Simulation summary

Q: What does SevenNet-0 (machine-learned potential) give for selenious anhydride in P41212?
A: The volume per atom is 16.3 Å^3/atom.
Experimentally, SeO2 (P42/mbc) has a volume of 14.75 Å³/atom (286 K, diffraction).

Q: What does DFT (PBEsol) give for Hf2TiSiO8 in I-4m2?
A: The single-crystal elastic constant C33 is 441.9 GPa, the single-crystal elastic constant C44 is 58.72 GPa, the Poisson's ratio from the Hill-averaged bulk and shear moduli is 0.338, the longitudinal sound velocity v_l (polycrystalline) is 6.884 km s⁻¹, the isotropic aggregate V_S is 3.404 km s⁻¹ and the Debye temperature (elastic) is 505.3 K.